Relaxed structures from a DFT study of interstitial Zn in GeO2 (P3121)

They can include metastable forms and reference structures, such as a clean host or a free molecule. Learned potentials proposed many of the starting structures, and made any amorphous part.

A periodic cell (Ge24O48Zn, charge +2), relaxed in r2SCAN with forces of up to 0.26 eV/Å left:
73
Lattice="-4.9875 -8.6387 0 -9.9751 0 0 0 0 -11.3487" pbc="T T T"
O -4.635 -4.709 -10.979
O -1.51 -0.39 -10.903
O -9.237 -4.788 -10.775
O -6.796 -0.058 -10.795
Zn -5.14 -0.722 -10.332
O -6.126 -2.894 -10.201
O -8.8 -7.617 -10.148
O -11.293 -3.039 -9.998
O -13.951 -7.148 -9.867
Ge -7.47 -8.62 -9.5
Ge -12.853 -8.507 -9.445
Ge -10.271 -4.354 -9.405
Ge -5.404 -4.258 -9.314
O -3.649 -1.294 -9.053
O -8.906 -1.225 -8.972
O -11.352 -5.649 -8.928
O -6.427 -5.575 -8.84
O -9.219 -3.912 -8.066
O -4.182 -3.916 -8.119
O -11.842 -8.25 -7.989
O -6.637 -8.22 -8.032
Ge -3.534 -2.357 -7.595
Ge -8.615 -2.319 -7.616
Ge -11.159 -6.702 -7.515
Ge -6.095 -6.643 -7.443
O -9.433 -6.875 -7.166
O -6.892 -2.565 -7.238
O -1.866 -2.577 -7.135
O -4.408 -6.759 -7.017
O -4.429 -1.648 -6.263
O -11.887 -6.021 -6.061
O -6.965 -6.001 -6.063
O -9.361 -1.709 -6.134
Ge -6.104 -1.939 -5.769
Ge -8.683 -6.201 -5.715
Ge -11.043 -1.937 -5.675
Ge -13.545 -6.275 -5.528
O -1.71 -0.34 -5.272
O -9.326 -4.658 -5.19
O -6.714 -0.406 -5.173
O -4.088 -4.695 -4.93
O -8.887 -7.317 -4.354
O -6.306 -3.053 -4.41
O -13.856 -7.477 -4.279
O -11.347 -2.978 -4.279
Ge -7.792 -8.612 -3.949
Ge -10.365 -4.369 -3.791
Ge -7.773 -0.132 -3.782
Ge -5.314 -4.319 -3.736
O -3.779 -1.381 -3.458
O -11.443 -5.686 -3.328
O -6.317 -5.669 -3.254
O -8.71 -1.541 -3.293
O -6.908 -8.331 -2.433
O -11.843 -8.32 -2.345
O -9.389 -4.098 -2.342
O -4.43 -3.778 -2.188
Ge -3.391 -2.247 -2.005
Ge -6.209 -6.811 -1.914
Ge -11.272 -6.723 -1.903
Ge -8.533 -2.622 -1.913
O -6.883 -3.196 -1.634
O -1.777 -2.586 -1.463
O -9.606 -7.008 -1.397
O -4.538 -7.023 -1.417
O -12.11 -5.878 -0.57
Ge -5.525 -3.261 -0.555
O -4.416 -1.826 -0.578
O -7.022 -6.116 -0.501
O -9.203 -1.878 -0.457
Ge -8.714 -6.325 -0.057
Ge -3.748 -6.292 -0.03
Ge -10.892 -1.997 -0.008

A periodic cell (Ge24O48Zn, charge +1, atomic moments summing to 0.8 μB), relaxed in r2SCAN with forces of up to 0.26 eV/Å left:
73
Lattice="-4.9875 -8.6387 0 -9.9751 0 0 0 0 -11.3487" pbc="T T T"
Ge -13.609 -6.324 -11.317
O -1.712 -0.417 -10.905
O -4.34 -4.758 -10.814
O -9.241 -4.731 -10.834
O -6.723 -0.112 -10.754
Zn -5.269 -1.152 -10.342
O -6.168 -3.052 -10.146
O -8.785 -7.438 -10.028
O -11.331 -3.045 -9.986
O -13.918 -7.281 -9.877
Ge -7.596 -8.61 -9.466
Ge -10.279 -4.358 -9.451
Ge -12.805 -8.592 -9.426
Ge -5.291 -4.365 -9.33
O -11.311 -5.699 -8.976
O -8.884 -1.293 -8.974
O -3.757 -1.294 -9.004
O -6.364 -5.661 -8.861
O -9.269 -3.955 -8.061
O -11.819 -8.286 -7.957
O -6.681 -8.299 -8.014
O -4.215 -3.931 -8.018
Ge -11.104 -6.734 -7.553
Ge -8.639 -2.375 -7.609
Ge -6.095 -6.724 -7.464
Ge -3.594 -2.355 -7.541
O -6.921 -2.565 -7.217
O -9.4 -6.921 -7.126
O -4.403 -6.892 -7.056
O -1.915 -2.542 -7.106
O -4.476 -1.616 -6.217
O -11.864 -6.002 -6.135
O -6.934 -6.031 -6.084
O -9.387 -1.729 -6.143
Ge -6.161 -1.906 -5.755
Ge -8.644 -6.223 -5.687
Ge -11.064 -1.919 -5.659
Ge -13.529 -6.25 -5.642
O -9.27 -4.662 -5.191
O -4.155 -4.66 -5.175
O -6.778 -0.373 -5.171
O -1.712 -0.332 -5.209
O -6.359 -3.063 -4.44
O -13.812 -7.311 -4.268
O -8.844 -7.302 -4.303
O -11.341 -3.002 -4.293
Ge -5.29 -4.329 -3.879
Ge -7.754 -8.594 -3.845
Ge -10.29 -4.33 -3.783
Ge -7.808 -0.029 -3.774
O -3.786 -1.318 -3.367
O -11.342 -5.656 -3.304
O -6.3 -5.645 -3.297
O -8.905 -1.323 -3.308
O -11.81 -8.278 -2.37
O -6.808 -8.269 -2.387
O -9.287 -3.978 -2.374
O -4.353 -3.883 -2.407
Ge -3.482 -2.358 -1.997
Ge -11.176 -6.719 -1.898
Ge -6.121 -6.728 -1.912
Ge -8.606 -2.406 -1.936
O -6.892 -2.501 -1.663
O -1.829 -2.61 -1.488
O -9.501 -6.993 -1.409
O -4.464 -6.963 -1.393
Ge -5.782 -3.47 -0.642
O -4.479 -2.096 -0.552
O -6.984 -6.008 -0.526
O -11.986 -5.948 -0.518
O -9.345 -1.765 -0.461
Ge -8.663 -6.29 -0.036
Ge -11.018 -1.99 -0.017
